Simulation summary

| Crystal | Space group | System | Method | Remark | Result | observed |
|---|---|---|---|---|---|---|
| Ge₄H | - | two-dimensional (2D) nanosheet, Br-terminated in place of the outermost H | PBE | - | work function 5.43 eV | - |
| CsCl-type CuSc | - | - | PET-OMAD-S (machine-learned potential) | - | volume 16.5 Å³ per atom | volume = 17.26 Å³/atom (diffraction) |
| monoclinic PtTiSe₂Te₂ | Cm | two-dimensional (2D) nanosheet, 2-layer | r2SCAN+D3(BJ) | - | calculated band gap 0.20 eV | - |
| orthorhombic GeSi₅ | Imm2 | - | HSE06 | - | calculated band gap 1.15 eV | - |
| rock-salt TiN | Fm-3m | (001) surface, 8.5 Å film | PBEsol | doubtful: it includes the strain energy of another functional's geometry | surface energy 1.58 J/m² | - |
| beta-indium monoselenide | - | two-dimensional (2D) nanosheet, 2-layer | HSE06@PBE | - | calculated band gap 1.72 eV | InSe (P63/mmc): band gap = 1.34 eV (as the energy of the lowest free exciton, at 17 K, by optical absorption, on a single crystal) |
| orthorhombic Nb₂TaC₃ (0 1 0) | Immm | 4.5 Å thin film | SevenNet-l3i5 (machine-learned potential) | - | surface energy 1.48 J/m² | - |
| orthorhombic ordered Mg₀.₂₅Zn₀.₇₅O (0 1 0) | Amm2 | 11.7 Å thin film | AM05 | - | ionization potential 5.27 eV | - |
| monoclinic Ga₄InAlP₄As₂ (0 1 0) | Cm | 5.9 Å thin film | r²SCAN | - | electron affinity 5.09 eV | - |
| 3R-indium zinc sulfide | - | neutral S vacancy (VS) (next to 3 In and 1 Zn), 28 atoms per supercell | LDA | - | calculated widest gap near the Fermi level 0.681 eV; calculated gap between filled and empty levels 0.681 eV | ZnIn2S4 (R3m): optical gap = 2.99 eV (from a fit that assumes a direct allowed transition, at 91 K, by optical absorption, on a single crystal) |
| monoclinic Be₂Na₂O₃ | P2₁/c | Ag substitutional on Na (AgNa), 1 out of 8 | r2SCAN+rVV10 | doubtful: it includes the strain energy of another functional's geometry | substitution energy 3.03 eV | - |
| CoV2Se4 | C2/m | (010) surface, 5.0 Å film | SevenNet-l3i5 (machine-learned potential) | - | surface energy 0.50 J/m² | - |
| Mg2SnS3 | P-3m1 | (10-10) surface, 6.6 Å film | r²SCAN | - | electron affinity 3.39 eV | - |
| TiPtSiGe | Pmn21 | - | PET-OMAD-S (machine-learned potential) | - | volume 15.7 Å³ per atom | - |
| trigonal Ga₆P₅As | P3m1 | neutral O at an interstitial site (Oᵢ), 36-atom supercell, elemental reference states | MACE-MPA-0 (machine-learned potential) | - | formation energy -1.37 eV | - |
| monoclinic ordered LiCl₀.₇₅Br₀.₂₅ (0 1 0) | C2/m | 5.5 Å thin film | PBE | - | electron affinity 1.94 eV | - |
| L10 AuAg | - | - | PBE | - | volume 17.9 Å³ per atom | - |
| orthorhombic perovskite scandium aluminate (0 0 1) | - | 9.9 Å thin film | PBEsol | - | ionization potential 6.39 eV | - |
| trigonal Ga₂Tl₂Se₃Te | P3m1 | - | HSE06 | - | calculated gap between filled and empty levels 0.134 eV | - |
| InAlPAs | R3m | (11-20) surface, 8.1 Å film | PET-OMat-S (machine-learned potential) | - | surface energy 0.52 J/m² | - |
| CuAl2-type NiTa₂ | - | - | PBE | - | lattice constant a 6.231 Å; lattice constant c 4.868 Å; density 14.78 g/cm³; mean distance to the nearest neighbour 2.573 Å; shortest distance between two atoms 2.434 Å | a = 6.197, c = 4.86 Å (diffraction) |
| SnZnSSe | R3m | sheet, 1 layer | PET-OMAD-S (machine-learned potential) | doubtful: it includes the strain energy of another functional's geometry | formation energy -0.43 eV per atom | - |
| HfTi7Si8 | Pm | neutral Ti vacancy (site 2 of 7), 32-atom cell, from the pure elements | PBE | - | formation energy 3.19 eV | - |
| rhombohedral AlGaO₃ (112̄0) | R3̄ | 9.8 Å thin film | PW91 | - | ionization potential 7.17 eV | - |
| hexagonal PtIr₃ | P6₃/mmc | - | rVV10 | doubtful: it includes the strain energy of another functional's geometry | formation energy 0.25 eV per atom | - |
| orthorhombic zinc silicate | Pbam | - | LDA | - | calculated smallest direct gap 2.595 eV | Zn2SiO4 (willemite, R-3): band gap = 5.4 eV |
| cubic ordered Ba₀.₂₅Sr₀.₇₅ | Fm3̄m | neutral Ba on the Sr site (BaSr) (next to 4 Ba and 4 Sr), Ba-rich limit, 32-atom supercell | MACE-MPA-0 (machine-learned potential) | - | formation energy 0.01 eV | - |
| rhombohedral Sc₂SeTe₂ | R3̄m | two-dimensional (2D) nanosheet, number of layers: 1 | PBE+D3(BJ) | - | cleavage energy 0.49 J/m² | - |
| monoclinic GaAlIn₂P₃As | Cm | - | PET-OMat-S (machine-learned potential) | - | highest zone-centre vibration of the computed cell 409.4 cm⁻¹; energy of mixing from In2Ga2P3As and In2Al2P3As in the Cm structure 2.161 meV/atom | - |
| trigonal MoCrCN | P3m1 | - | PBE | doubtful | lattice constant a 2.812 Å; lattice constant c 5.439 Å | - |
| Cd4ZnS5 | Cm | - | Stillinger-Weber (force field) | - | shear modulus (Hill average) 37.01 GPa; Young's modulus (Hill average) 92.84 GPa; Poisson's ratio (Hill average) 0.254; longitudinal speed of sound in a polycrystal 4.876 km/s; transverse speed of sound in a polycrystal 2.799 km/s; elastic Debye temperature 322.1 K | - |
| rhombohedral ordered InSe₀.₅S₀.₅ | R3m | neutral Se on the S site (SeS), 28-atom supercell, elemental reference states | PET-MAD-S 1.6+D3(BJ) (machine-learned potential) | - | formation energy 0.16 eV | - |